Simulation summary

According to PBEsol, manganese replacing magnesium (Mn_Mg) in chalcopyrite magnesium silicon arsenide (1 of 10 replaced) has a calculated max. energy gap near E_F of 0.798 eV and a calculated HOMO-LUMO gap of 0.798 eV. Measurements on undoped MgSiAs2 (I-42d) find a band gap of 1.83 eV.
At the B3PW91 level, layered lithium niobite shows a calculated max. energy gap near E_F of 2.752 eV and a calculated HOMO-LUMO gap of 2.752 eV.
According to PBEsol, the (001) face of BiInMg2 (Pmmn, orthorhombic) (film 10.5 angstroms in thickness) has an average nearest-neighbor distance of 3.089 Å, a height difference between the highest and lowest nuclei in the film of 7.960 Å and a shortest nearest-neighbor distance of 3.050 Å.
According to r²SCAN+rVV10, PbSn3Ti12 (Imm2, orthorhombic) has a formation energy per atom of -0.31 eV/atom.
At the BEEF-vdW level, HfNb4C3 (P63/mmc) shows a DOS within ~0.4 eV of E_F of 0.586 states/eV per atom.
At the r2SCAN level, AgScCs2F6 (Fm-3m, cubic) shows a formation energy per atom of -3.22 eV/atom.
According to HSE06, Ni7Ge (P-6m2) has a maximum site-projected spin moment of 0.972 μ_B.
At the r2SCAN level, Zn7S3Te2Se2 (Imm2, orthorhombic) shows an average volume per atom of 22.8 Å3/atom.
According to PET-OMat-S (machine-learned potential), a neutral In-on-Sb antisite (site 3 of 4) in In2Ga3AsSb4 (Imm2) (30-atom cell, from the pure elements) has an E_f of 1.18 eV.
According to HSE06, magnesium replacing mercury (Mg_Hg) in tiemannite (mercury selenide) (1 of 16 replaced) has a calculated HOMO-LUMO gap of 0.000 eV.
According to PBEsol, MnB2TiO6 (R-3, rhombohedral) has a single-crystal elastic constant C13 of 85.89 GPa, a single-crystal elastic constant C33 of 187.4 GPa, a single-crystal elastic constant C44 of 56.01 GPa, a maximum site-projected spin moment of 4.224 μ_B and a Poisson's ratio (Voigt–Reuss–Hill average) of 0.282.
According to HSE06, the (100) face of Al3Ni3Co (Imm2, orthorhombic) (film 6.6 angstroms in thickness) has a calculated bandgap energy of 0.00 eV.